Computed values

Compound & Space group & System & Functional & Remark & Result & lab value \\
\hline
Te & R$\bar{3}$, #148 & - & AM05 & doubtful: it includes the strain energy of another functional's geometry & energy relative to the P3121 phase 21.69 meV atom⁻¹ & - \\
C40 CrSi$_2$ & - & - & r2SCAN meta-GGA & - & lattice parameter a 4.366 Å; unit cell dimension c 6.317 Å; density ρ 5.167 g/cm³; average nearest-neighbor distance 2.453 Å & a = 4.432, c = 6.365 Å (hexagonal C40, X-ray diffraction), density = 4910 kg/m³ (C40) \\
IrP$_2$Y & I$\bar{4}$m2, #119 & - & HSE06 hybrid DFT & - & computed VBM–CBM gap 0.00 eV & - \\
GaGe$_2$LaTi & I$\bar{4}$m2, #119 & - & DFT-LDA & doubtful: the average over energy may be far from the value at the Fermi level itself, and can even change the other way & DOS within ~0.2 eV of E$_F$ 0.690 states/eV per atom & - \\
AgAlSe2 & P3m1 & +1.5% uniaxial strain along [1-100] & r2SCAN meta-GGA & - & lowest ω$_{opt}$(Γ) (< 0 if imaginary) 39.11 cm-1 & - \\
CdO$_6$Zn$_5$ & P31m, #157 & - & DFT-LDA & - & average volume per atom 12.1 Å³ per atom & - \\
FeNi$_3$ & I4/mmm, #139 & - & PBEsol+DMFT & - & largest long-lived d-shell local moment in the paramagnetic state 2.464 μ_B; largest instantaneous d-shell magnetic moment 2.710 μ_B & - \\
L12 Pd$_3$Pt & Pm$\bar{3}$m, #221 & biaxially strained by -3% in the (001) plane, cell otherwise fixed & r2SCAN meta-GGA & without LO-TO splitting & highest-frequency Γ mode without LO–TO splitting 251 cm-1 & - \\
La2Ag5PtAl4 & Cmmm & - & DFT (PBEsol) & - & formation enthalpy -0.42 eV/atom & - \\
Ru2CoAl4 & R-3m & - & SOGGA & - & DOS within ~0.2 eV of E$_F$ 0.508 states/eV per atom & - \\
Rb$_2$Se$_4$Sn$_2$Sr & C2/m, #12 & - & DFT (PBEsol) & doubtful & ⟨ε$_∞$⟩ 7.539; direction-averaged n(0) 2.746 & - \\
AuGa$_6$La & P4/mmm, #123 & -2% (100) biaxial strain & r2SCAN meta-GGA & doubtful & elastic strain energy 6.814 meV atom⁻¹ & - \\
ordered PdSi$_{0.75}$Ge$_{0.25}$ & Pm, #6 & - & DFT (PBEsol) & - & lowest ω$_{opt}$(Γ) (< 0 if imaginary) 94.93 cm-1 & - \\
CdHgSeTe$_3$Zn$_2$ & Cm, #8 & +2% (001) biaxial strain & PET-OMAD-S+D3(BJ) (machine-learned potential) & - & average volume per atom 28.8 Å³ per atom & - \\
STeV & P3m1, #156 & - & r2SCAN meta-GGA & - & total magnetic moment per atom 0.45 μB per atom & - \\
Hg$_6$SSe$_4$Te & P3m1, #156 & - & PET-MAD-S 1.6 (machine-learned potential) & without LO-TO splitting & highest-frequency Γ mode without LO–TO splitting 239 cm-1 & - \\
orthorhombic LaO$_3$Sc & Pnma, #62 & - & evGW0@PBEsol & - & computed direct gap E$_g$,dir 7.221 eV & band gap = 6.0 eV (onset of optical conductivity) \\
AuCuAl & Ama2 & - & PET-MAD-S 1.6 (machine-learned potential) & - & incompressibility 128 GPa & - \\
Al$_2$Ga$_3$N$_2$Sb$_3$ & I$\bar{4}$m2, #119 & - & PET-MAD-S 1.6 (machine-learned potential) & - & formation enthalpy -0.08 eV/atom & - \\
Br$_3$La & Cmcm, #63 & - & HSE06+D3(BJ) & - & maximum zone-centre phonon frequency ω$_{max}$ of the modelled cell 171.5 cm-1 & - \\
Cd$_4$SnTe$_5$ & R3m, #160 & - & DFT (PBEsol) & - & hole conductivity effective mass (directional harmonic mean) 0.585 m_e & - \\
Cd$_3$SSe$_4$Sn$_2$ & R3m, #160 & lattice parameters set to Sn$_2$Ge$_3$SSe$_4$ values & DFT-LDA & - & DOS within ~0.2 eV of E$_F$ 0.100 states/eV per atom & - \\
LiScTe$_2$ & R$\bar{3}$m, #166 & - & M06 & - & computed direct gap E$_g$,dir 2.667 eV & - \\
CV$_2$ & P$\bar{3}$m1, #164 & - & DFT (PBEsol) & - & ρ × λ parallel to the c axis 21.86 10⁻¹⁶ Ω m² & - \\